compound	symmetry	system	functional	remark	result	measured
ZrP2O6F2	P-3m1	+1% biaxial strain in the (0001) plane	r2SCAN+D3(BJ)	doubtful	lattice constant c 5.683 Å; strain normal to the (0001) plane -2.170 %	-
Ti2Ir2BiSb	P-4m2	on the lattice of Hf2Ir2BiSb	B3PW91	-	calculated smallest direct gap 1.798 eV	-
Ge11Si5	P3m1	-	vdW-DF-cx	doubtful: it includes the strain energy of another functional's geometry	formation energy 0.03 eV/atom	-
CdZn3Se4 (cadmium zinc selenide)	P-4m2	ε_biax = +0.75% in the (110) plane	MS-PBEl	-	volume 24.9 Å³/atom	-
Ruddlesden-Popper Ba2SnO4	I4/mmm	+3% shear strain between [001] and [100]	CHGNet 0.3.0 (machine-learned potential)	without LO-TO splitting	highest zone-center phonon frequency 513 cm-1	-
Ni5PtB6 (nickel platinum boride)	Cm	-	PET-OMat-S (machine-learned potential)	-	transverse speed of sound in a polycrystal 2.607 km/s; elastic Debye temperature 414.9 K	-
TiV2N (titanium vanadium nitride)	P4/nmm	-	LDA	doubtful: it includes the strain energy of another functional's geometry	formation energy -1.10 eV/atom	-
Pb2 Se1 Te1	P4/nmm	ε_biax = +0.8% in the (001) plane	HSE06	-	lattice constant a 4.532 Å; lattice constant c 12.68 Å; density 7.918 g/cm³; mean distance to the nearest neighbour 3.099 Å; shortest distance from Te to its first shell of neighbours 3.206 Å; longest distance from Te to its first shell of neighbours 3.304 Å	-
Heusler TiFe2Sn	Fm-3m	+5.4% shear strain between [001] and [110]	PBEsol+SOC	-	density of states within about 0.2 eV of the Fermi level 0.269 states/eV per atom; mean Fermi velocity 1.553 10⁵ m/s	-
tetragonal Pt2Si	-	-1% uniaxial deformation along [001]	PBEsol	-	resistivity times mean free path, ρλ (in the basal plane) 17.06 10⁻¹⁶ Ω m²; resistivity times mean free path, ρλ (along c) 6.191 10⁻¹⁶ Ω m²; energy relative to the unstrained cell 0.965 meV/atom; uniaxial stress, positive in tension -1.859 GPa	-
B1 N1	P-6m2	at p = 1.5 GPa	HSE12	-	calculated smallest direct gap 6.234 eV	B1 N1 (hexagonal layered, P63/mmc): smallest direct gap 6.36 eV (film, 300 K, photocurrent excitation spectroscopy)
HfTiSi (hafnium titanium silicide)	Fmmm	-	r2SCAN	-	phonon-limited resistivity at 300 K 26.5 μΩ cm	-
Ag2Hg2Sc2TeS5	P1	-	vdW-DF-cx	-	calculated smallest direct gap 0.897 eV	-
Hf2Si (hafnium silicide)	I4/mcm	+1% uniaxial deformation along [110]	r2SCAN	without LO-TO splitting	highest zone-center phonon frequency 347 cm-1	-
Ca-Mg-Sc-In compound CaMgScIn	F-43m	-	PET-OMAD-S (machine-learned potential)	-	longitudinal speed of sound in a polycrystal 4.556 km/s; transverse speed of sound in a polycrystal 2.577 km/s; elastic Debye temperature 293.6 K	-
Ag2InAlSeS3	P1	-	TASK	-	mean electron effective mass 0.25 m_e	-
Cr-Ga compound CrGa	Cmcm	-	PET-OMat-S (machine-learned potential)	doubtful: it relaxed to a cell whose proportions differ from the given one's by over 8%	lowest optical phonon at the zone centre (negative if imaginary) 60.61 cm⁻¹	-
La3GaO	P4/mmm	-	HSE06	-	volume 24.6 Å³/atom	-
Gd3C (gadolinium carbide)	Immm	-	PBEsol+SOC	-	density of states within about 0.2 eV of the Fermi level 1.112 states/eV per atom; largest spin moment on one atom 6.929 μB; largest orbital moment on one atom, in size 0.028 μB	-
Ru-In compound RuIn3	P4_2/mnm	ε_biax = +1.2% in the (110) plane	HSE06	-	calculated band gap 0.56 eV	-
AgAlSe2 (silver aluminum selenide)	P3m1	-1.5% biaxial strain in (0001), no Poisson relaxation	HSE06	-	calculated smallest direct gap 2.026 eV	unstrained AgAlSe2 (I-42d): band gap 2.7 eV (powder, diffuse reflectance)
As3 P1 Sc4	Cmmm	-3% uniaxial deformation along [010]	HSE06	-	density of states within about 0.2 eV of the Fermi level 0.082 states/eV per atom; energy relative to the unstrained cell 12.60 meV/atom; uniaxial stress, positive in tension -7.105 GPa	-
Fe-Co-Ir compound Fe2CoIr6	P-31m	ε_biax = +4.5% in the (0001) plane	WC	-	net magnetic moment 0.78 μB/atom	-
LiAlO2	I-42d	on the lattice of LiGaO2	r2SCAN	-	mean distance to the nearest neighbour 1.852 Å; mean distance from the Al site to its 4 nearest neighbours 1.786 Å	-
NbWSSe3	P3m1	-1.6% biaxial strain in the (0001) plane	BEEF-vdW	-	volume 21.8 Å³/atom	-
La3ZrO (lanthanum zirconium oxide)	Pm-3m	-	r2SCAN	-	phonon-limited resistivity at 300 K 54.4 μΩ cm	-
Hf1 Pt1 S1 Se3	P3m1	at p = 6 GPa	HSE06+D3(BJ)	-	calculated band gap 0.00 eV	-
TiNbNi2Zn2	P-3m1	-	r2SCAN	without LO-TO splitting	highest zone-center phonon frequency 320 cm-1	-
Ge1 Hf2 Sb2 Si1	P-4m2	in the unit cell of GeNb2SiSb2	PBEsol	-	phonon-limited resistivity at 300 K 14.4 μΩ cm	-
Zr-Mo-Pd compound Zr2MoPd	P4/mmm	in the unit cell of Ta2MoPd	PBEsol	-	density of states within about 0.2 eV of the Fermi level 0.580 states/eV per atom; mean Fermi velocity 3.538 10⁵ m/s	-
Cd2 S1 Te1	P-4m2	-	Stillinger-Weber (force field)	-	volume 29.1 Å³/atom	-
Cd1 Hg3 Se2 Te2	Cmm2	-	PET-OMat-S (machine-learned potential)	-	formation energy -0.26 eV/atom	-